With r2SCAN, we obtain for the (101̄0) AgF surface (space group #194) (5.3 Å thin film) (remark: doubtful: the cell's symmetry or starting geometry may have kept it from a lower structure) a theoretical smallest valence-to-conduction band gap at the same k-point of 0.211 eV. Experiment gives bulk AgF (Fm-3m) a smallest direct gap of 4.63 eV (single crystal, direct transition at zone centre). Calculations on the (010) surface of Ba2HgAsSb (space group P21/m) (9.4 Å film) with HSE06 yield a theoretical smallest valence-to-conduction band gap at the same k-point of 1.473 eV. Calculations on SnSi3 (space group Pmmn) with HISS+SOC yield a theoretical smallest valence-to-conduction band gap at the same k-point of 1.172 eV. With HSE06, we obtain for a 2D sheet of Cl₂O₂W (space group #9) (N = 2 layers) a theoretical smallest valence-to-conduction band gap at the same k-point of 3.296 eV. Measurements on bulk Cl2O2W (Cc) find a band gap of 2.8 eV (UV-vis diffuse reflectance). With HSE06, we obtain for the (11-20) surface of MgZn2SSe2 (space group P3m1) (8.0 Å film) a theoretical smallest valence-to-conduction band gap at the same k-point of 3.300 eV. Calculations on alpha-RuP4 (space group P21/c) with PBEsol yield a theoretical smallest valence-to-conduction band gap at the same k-point of 0.775 eV. In experiments on RuP4 (P21/c), the band gap is 0.38 eV (r, CdP4 type, powder, 300 to 500 K, thermal gap, twice the resistivity activation energy, resistivity vs temperature). Calculations on the (112̄0) In₅N₄P surface (space group #160) (3.6 Å thin film) with HSE06 yield a theoretical smallest valence-to-conduction band gap at the same k-point of 2.207 eV. Calculations on the (100) Li₃NbO₄ surface (space group #139) (6.1 Å thin film) with HISS+SOC yield a theoretical smallest valence-to-conduction band gap at the same k-point of 4.136 eV. Calculations on ClHfS₂Tl (space group #11) with LDA yield a theoretical smallest valence-to-conduction band gap at the same k-point of 1.326 eV. Calculations on CaHSbZn (space group #166) with HSE06 yield a theoretical smallest valence-to-conduction band gap at the same k-point of 2.182 eV. Calculations on PtSiS (space group Pca21) with PBEsol yield a theoretical smallest valence-to-conduction band gap at the same k-point of 1.759 eV. Calculations on the (100) SrTe₃ surface (space group #113) (11.6 Å thin film) with r2SCAN yield a theoretical smallest valence-to-conduction band gap at the same k-point of 1.099 eV. With PBEsol, we obtain for the (110) Ge₃Sn surface (space group #122) (8.3 Å thick hydrogen-passivated film) a theoretical smallest valence-to-conduction band gap at the same k-point of 1.032 eV. With PBEsol+D3, we obtain for the (001) Ca₂LaO₆Sb surface (space group #14) (12.3 Å thin film) (remark: doubtful: the cells may differ in a second way, such as a distortion that only some of them made, so their differences needn't come from the stated change) a theoretical smallest valence-to-conduction band gap at the same k-point of 2.939 eV. Calculations on CdHgMgTe₃ (space group #8) with HSE06 yield a theoretical smallest valence-to-conduction band gap at the same k-point of 1.471 eV. Calculations on a thin film exposing the (110) face of BaInO₅Ta (thickness ≈ 11 Å, indices referred to the ordered cell, Ra substituted for the outermost Ba) with HISS yield a theoretical smallest valence-to-conduction band gap at the same k-point of 4.973 eV. With HISS, we obtain for the (001) surface of BaTiO3 (space group C2/c) (8.9 Å film) a theoretical smallest valence-to-conduction band gap at the same k-point of 5.855 eV. Experiment gives bulk BaTiO3 (tetragonal, P4mm) a smallest direct gap of 3.13 eV (single crystal, 298 K, from k^2 extrapolation, optical absorption edge). With PBEsol, we obtain for the (010) Ge₃S₂Se₃Sn₂ surface (space group #8) (4.0 Å thin film) a theoretical smallest valence-to-conduction band gap at the same k-point of 1.080 eV. With HSE06, we obtain for the (100) Ba₂O₅RbTa surface (space group #71) (8.1 Å thin film) a theoretical smallest valence-to-conduction band gap at the same k-point of 3.454 eV. Calculations on a thin film exposing the (112̄0) face of BaBiK (~12 Å thick, outermost K replaced by Rb) with HSE06 yield a theoretical smallest valence-to-conduction band gap at the same k-point of 0.184 eV. With HSEsol, we obtain for the (001) facet of stishovite (O₂Si) (9.4 Å thin film) a theoretical smallest valence-to-conduction band gap at the same k-point of 4.450 eV. As measured, bulk O2Si (P42/mnm) has an optical gap of 8.75 eV (single crystal, 290 K, optical absorption threshold). With PBEsol, we obtain for the (010) surface of Rb2CdSbH (space group P21/m) (9.4 Å film) a theoretical smallest valence-to-conduction band gap at the same k-point of 1.123 eV. With HSE06, we obtain for As₂Fr₂Ge (space group #72) a theoretical smallest valence-to-conduction band gap at the same k-point of 1.534 eV. Calculations on the (010) CuSTeY surface (space group #14) (11.0 Å thin film) with r2SCAN yield a theoretical smallest valence-to-conduction band gap at the same k-point of 0.683 eV. Calculations on AsCa₂MgP (space group #36) with HSE06 yield a theoretical smallest valence-to-conduction band gap at the same k-point of 2.230 eV. With HSE06+D3(BJ), we obtain for a 2D sheet of Bi₂In₂Sb₂Te₉ (space group #12) (1 layer thick) a theoretical smallest valence-to-conduction band gap at the same k-point of 1.036 eV. With HSE06, we obtain for Mg2NbIr (space group F-43m) a theoretical smallest valence-to-conduction band gap at the same k-point of 0.969 eV. With HSE03, we obtain for AuLaS₂ (space group #12) a theoretical smallest valence-to-conduction band gap at the same k-point of 2.354 eV. Calculations on the (110) AsGaInN surface (space group #26) (6.6 Å thin film) with HSE06 yield a theoretical smallest valence-to-conduction band gap at the same k-point of 1.816 eV. With HSEsol, we obtain for the (001) surface of MgZnO2 (space group I41/amd) (8.5 Å film) a theoretical smallest valence-to-conduction band gap at the same k-point of 4.342 eV. In the lab, MgZnO2 (alloy, P63mc) shows a band gap of 4.5 eV (film). With TASK, we obtain for RbScTe₂ (space group #166) a theoretical smallest valence-to-conduction band gap at the same k-point of 2.098 eV. Calculations on a (110) film of CaSnO3 (about 12 Å thick (on the ordered crystal's own axes)) with HSE06 yield a theoretical smallest valence-to-conduction band gap at the same k-point of 3.106 eV.